Computed values

When CoPd2NiGe8 (C2) is calculated with DFT-r2SCAN, the E$_f$ is -0.09 eV/atom.

When NbVW$_2$ (F$\bar{4}$3m) is calculated with TM, the electronic DOS in a window of about ±0.4 eV centered on the Fermi energy is 0.891 states/eV per atom.

When Hg at the Ga position ($\mathrm{Hg_{Ga}}$) in Ba$_2$PtPdGa$_6$ (R$\bar{3}$m) (on 1 of 18 sublattice sites) is calculated with vdW-DF2, the electronic DOS in a window of about ±0.4 eV centered on the Fermi energy is 0.364 states/eV per atom.

When a neutral Al vacancy in NbAuAl (I4mm) (27-atom cell, from the pure elements) is calculated with DFT-PBEsol, the defect formation enthalpy ΔH$_f$ is 1.80 eV.

When Ba$_2$SrRu$_3$O$_9$ (R$\bar{3}$m) is calculated with DFT (LDA), the electronic DOS in a window of about ±0.4 eV centered on the Fermi energy is 0.597 states/eV per atom.

When an YH$_2$Cl(11$\bar{2}$0) slab (P6/mmm) (t$_{film}$ = 15.2 Å) is calculated with DFT-r2SCAN, the film thickness (nucleus to nucleus) is 14.19 Å and the minimum atomic pair distance r$_{min}$ is 2.067 Å.

We ran DFT-r2SCAN on Tl$_3$AsSe$_3$ (thallium arsenic selenide) (R3m) and found that its a is 10.08 Å and its unit-cell parameter c is 7.191 Å. Measurements on it find a = 9.87, c = 7.094 Å (single crystal).

When CdHgSSe (P3m1) is calculated with PET-OMat-S (machine-learned potential), the mean atomic volume is 28.4 A^3/atom.

We ran HSEsol on the (010) surface of GaAl4P4As (Cm) (3.9 Å film) (remark: doubtful: it includes the strain energy of another functional's geometry) and found that its surface formation energy is 0.80 J/m^2.

We ran PBEsol+DMFT on V$_3$SnGe$_5$ (C2) and found that its maximum dynamically screened moment of a d shell in the paramagnetic state is 0.349 μB, its highest instantaneous on-site magnetic moment of the d electrons is 1.950 μB and its QP mass enhancement is 1.339.

When V substituting for Nb in Rb2NbCl6 (Fm-3m) (1 in 4) is calculated with OFR2, the maximum site-projected spin moment is 1.881 μB.

We ran DFT-r2SCAN on Sc5RhAu4 (P4/mmm) and found that its a is 3.331 Å, its unit-cell parameter c is 16.96 Å, its volumetric mass density is 9.841 g/cm3, its ⟨d$_{NN}$⟩ is 2.889 Å and its minimum atomic pair distance r$_{min}$ is 2.829 Å.

We ran DFT-PBEsol on Gd at the Ti position ($\mathrm{Gd_{Ti}}$) in half-Heusler TiPtGe (F$\bar{4}$3m) (on 1 of 8 sublattice sites) and found that its a is 5.982 Å, its ⟨d$_{NN}$⟩ (dopant site, 4-fold coordination) is 2.710 Å and its per-atom volume change ΔV/V$_0$ is 3.167 %.

When a SrLaPt$_2$As$_2$(11$\bar{2}$0) slab (P$\bar{3}$m1) (t$_{film}$ = 6.4 Å) is calculated with DFT-r2SCAN, the surface formation energy is 1.15 J/m^2.

When Ir at the Hg position ($\mathrm{Ir_{Hg}}$) in hexagonal mercuric oxide (on 1 of 12 sublattice sites) is calculated with DD-r2SCANH (remark: doubtful), the computed largest gap near E$_F$ is 0.779 eV. Experiment gives undoped HgO (Pnma) a band gap of 2.19 eV (powder, photoconductivity).

When Pd at the Au position ($\mathrm{Pd_{Au}}$) (site 2 of 5) in TiAu$_9$ (C2/m) (on 1 of 27 sublattice sites) is calculated with DFT-r2SCAN, the ΔE$_{sub}$ is -0.45 eV.

When a neutral Cl-on-Co antisite defect ($\mathrm{Cl_{Co}}$) in a sheet of CoCl$_3$ (cobalt(III) chloride) (32-atom host supercell) is calculated with DFT-r2SCAN, the ionization energy is 7.15 eV.

When Ga substituting for Al in BaPd2Al (R-3m) (1 in 8) is calculated with DFT-HSE06, the electronic DOS in a window of about ±0.4 eV centered on the Fermi energy is 0.401 states/eV per atom.

When W$_3$Ti$_5$Si$_8$ (Pmm2) is calculated with DFT-r2SCAN, the electronic DOS in a window of about ±0.4 eV centered on the Fermi energy is 0.497 states/eV per atom.

When a Hg$_2$SSe(110) slab (I$\bar{4}$2d) (t$_{film}$ = 6.4 Å) is calculated with HISS, the ionization energy is 6.20 eV.

When Zr$_{12}$C$_6$As$_2$PSe$_3$ (P$\bar{6}$2m) is calculated with r2SCAN+SOC, the mean atomic volume is 16.4 A^3/atom.

We ran BLYP+D3 on Sb at the Te position ($\mathrm{Sb_{Te}}$) in RbAuTe (P6$_3$/mmc) (on 1 of 8 sublattice sites) (remark: doubtful: it includes the strain energy of another functional's geometry) and found that its ΔE$_{sub}$ is 1.07 eV.

We ran DFT-r2SCAN on a Ni$_3$AgAl$_4$(11$\bar{2}$0) slab (R3m) (t$_{film}$ = 4.1 Å) and found that its computed band gap is 0.00 eV.

We ran DFT-PBEsol on Li at the Ti position ($\mathrm{Li_{Ti}}$) in cubic Laves phase TiCr$_2$ (on 1 of 8 sublattice sites) and found that its electronic DOS in a window of about ±0.4 eV centered on the Fermi energy is 0.888 states/eV per atom.